Formula & Symmetry & Theory & Calculated band gap [eV] & measured \\
\hline
NaZnInCl$_6$ & P$\bar{3}$1c & HSE06 & 5.10 & - \\
ordered Cs$_{0.5}$K$_{0.5}$CdF$_3$ & P4/mmm & HSE06 & 5.28 & - \\
RuS$_3$Cl$_8$ & P$\bar{1}$ & r2SCAN+rVV10 & 2.17 & - \\
YRhAg2 & P4/mmm & r2SCAN & 0.00 & - \\
LiSiS$_2$ & P2/m & HSE06 & 2.92 & - \\
Zr$_2$Fe$_5$AlB$_2$ & Pbam & r2SCAN & 0.00 & - \\
ZnMnSe$_2$ & R3m & HSE06 & 2.40 & - \\
ZnH$_2$SBr$_2$ & Cmc2$_1$ & HSE06 & 4.02 & - \\
Pd$_3$Sn$_2$Se$_2$ & R$\bar{3}$m & HSE06 & 0.00 & - \\
NaCa$_2$PuTe$_4$ & P2/m & HSE06 & 1.53 & - \\
FeInUSe$_3$ & Cmcm & HSE06 & 0.00 & - \\
GaTaO4 & I41md & HSE06 & 4.05 & GaTaO4 (P2/c): band gap 4.61 eV (powder, diffuse reflectance) \\
C-type cerous oxide & - & HSE06 & 2.38 & Ce2O3 (P-3m1): band gap 2.4 eV \\
HfTa$_2$Nb$_2$ & R$\bar{3}$m & r2SCAN & 0.00 & - \\
U2AsON & P3m1 & HSE06 & 0.59 & - \\
La$_2$Ga$_3$Ge$_2$ & C2/m & r2SCAN & 0.00 & - \\
Ba$_2$YCu$_2$F$_{11}$ & P3$_2$ & r2SCAN & 1.59 & - \\
Cu3Ir4O12 & Im-3 & r2SCAN+U & 0.00 & - \\
thallous borohydride (TlBH$_4$) & Imm2 & HSE06 & 4.55 & - \\
Tl$_2$BeSnSe$_4$ & I$\bar{4}$ & r2SCAN+rVV10 & 1.62 & - \\
Rb$_3$La$_2$AcTe$_6$ & C2/m & HSE06 & 2.34 & - \\
Fr$_2$LiTlF$_6$ & Fm$\bar{3}$m & HSE06 & 5.16 & - \\
Sr$_4$Ru$_3$O$_{12}$ & Pmn2$_1$ & HSE06 & 0.00 & - \\
CaY2Se4 & P2/m & HSE06 & 1.93 & - \\